Computed values

We ran r²SCAN on tetragonal CsIn3 in I-4m2 and found that its formation enthalpy is -0.29 eV atom⁻¹. When hexagonal Zr2NiP2 in P6_3/mmc is calculated with HSE06 (remark: doubtful: it includes the strain energy of another functional's geometry), the formation enthalpy is -1.47 eV atom⁻¹. When monoclinic Ti2Se3 in P2_1/m is calculated with GGA-PBEsol, the N(E) within ~0.4 eV of EF is 0.686 states/eV per atom. When Lu substituting for Y (next to 6 Zn) in YZnSn in P63/mmc (1 in 12) is calculated with mBEEF (remark: doubtful: it includes the strain energy of another functional's geometry), the ΔE_sub is 0.45 eV. When Mo substituting for Cr in Cr2Hf2C3 in P-1 (1 in 10) is calculated with HSE06, the N(E) within ~0.4 eV of EF is 0.391 states/eV per atom. When orthorhombic cadmium diphosphide in Pna2_1 is calculated with BLYP, the calculated widest gap in the density of states around EF is 1.490 eV and the calculated energy gap between occupied and unoccupied states is 1.490 eV. In experiments on CdP2 (P43212), the band gap is 2.02 eV (single crystal, 293 K). When monoclinic InAl3P4(0 1 0) surface in Cm (3.9 Å slab) is calculated with GW (G₀W₀@PBEsol), the calculated smallest direct gap is 3.806 eV. We ran r²SCAN on a slab cut parallel to the (001) plane of CoCr2Te4 (approximately 12 Å thick, indexed in the unit cell of the ordered structure) and found that its WF is 4.76 eV.